First-principles data

With DFT (r2SCAN), we obtain for the (110) surface of CuZnBi (F-43m) (t_film = 4.4 Å) a vacuum work function of 3.3 eV.
With hybrid DFT (HSE06), we obtain for the (11-20) surface of ZrNbCGe (P-3m1) (t_film = 6.5 Å) a density of electronic states g(E) within roughly 0.2 eV on either side of the Fermi level of 0.422 states/eV per atom.
Calculations on the (110) surface of AuAl₈ (I4/mmm) (t_film = 12.0 Å) with hybrid DFT (HSE06) yield a vacuum work function of 4.5 eV.
With DFT (r2SCAN), we obtain for the neutral oxygen vacancy in LiBaOH (P4/nmm) (32-atom supercell, elemental reference states) a formation enthalpy of 6.8 eV.
Calculations on a neutral oxygen interstitial in cadmium(II) sulfide (R3m) (40-atom supercell) with hybrid DFT (HSE06) yield a calculated largest eigenvalue gap in the neighborhood of the Fermi level of 1.626 eV and a calculated energy gap between occupied and unoccupied states of 1.626 eV. Experiment gives undoped CdS (P63mc) a band gap of 2.42 eV.
With SOGGA, we obtain for tin replacing indium (5-fold site) in Ba₂Mg₄In₃Ga (C222) (1-in-9 replacement) a density of electronic states g(E) within roughly 0.4 eV on either side of the Fermi level of 0.579 states/eV per atom.
With DFT-PBEsol, we obtain for chlorine replacing oxygen in corundum-type vanadium trioxide (R-3c) (1-in-24 replacement) (remark: doubtful) a density of electronic states g(E) within roughly 0.4 eV on either side of the Fermi level of 0.616 states/eV per atom, a near-E_F spin polarization of 24.04 %, a net magnetic moment of the simulation cell (spin only) of 14.22 Bohr magnetons and a maximum atom-resolved spin moment of 1.126 Bohr magnetons.
Calculations on CaTl₂PbBr₆ (R3) with DSH yield a calculated bandgap of 5.2 eV.
With r²SCAN+rVV10, we obtain for the (001) surface of Pt₂NiCu₃ (I4₁/amd) (t_film = 16.5 Å) a vacuum work function of 5.3 eV.
With hybrid DFT (HSE06), we obtain for the neutral tin vacancy in AgSnF₆ (P-1) (32-atom supercell, elemental reference states) (remark: doubtful: it includes the strain energy of another functional's geometry) a formation enthalpy of 10.7 eV.
Calculations on Cd₃Mg₂ZnSe₅Te (Cm) with PET-MAD-S 1.6+D3(BJ) (machine-learned potential) yield a Hill shear modulus of 17.45 GPa, an E_Hill of 46.80 GPa, a Γ-point frequency of the computational cell's topmost phonon branch of 309.6 1/cm, a ΔH_mix relative to Cd₃Zn₃Se₅Te (Cm) and Cd₃Mg₃Se₅Te (Cm) of 9.656 meV atom⁻¹, a Poisson's ratio (Voigt–Reuss–Hill average) of 0.341 and a longitudinal wave velocity of the polycrystalline aggregate of 3.842 km/s.
Calculations on bismuth replacing tellurium in W₂Se₃Te (Pmm2) (1-in-4 replacement) with MGGAC yield a net magnetic moment of the simulation cell (spin only) of 1.02 Bohr magnetons and a maximum atom-resolved spin moment of 0.214 Bohr magnetons.